| Formula | Symmetry | Theory | Remark | Highest zone-center phonon [cm⁻¹] | measured |
|---|---|---|---|---|---|
| Ba2AlSbO6 | P4/mmm | PBE | without LO-TO splitting | 637 | - |
| wurtzite ClCu | P63mc, #186 | GFN1-xTB (tight binding) | without LO-TO splitting | 256 | ClCu (F-43m): highest zone-centre phonon 173 cm⁻¹ (single crystal, 80 K, Raman) |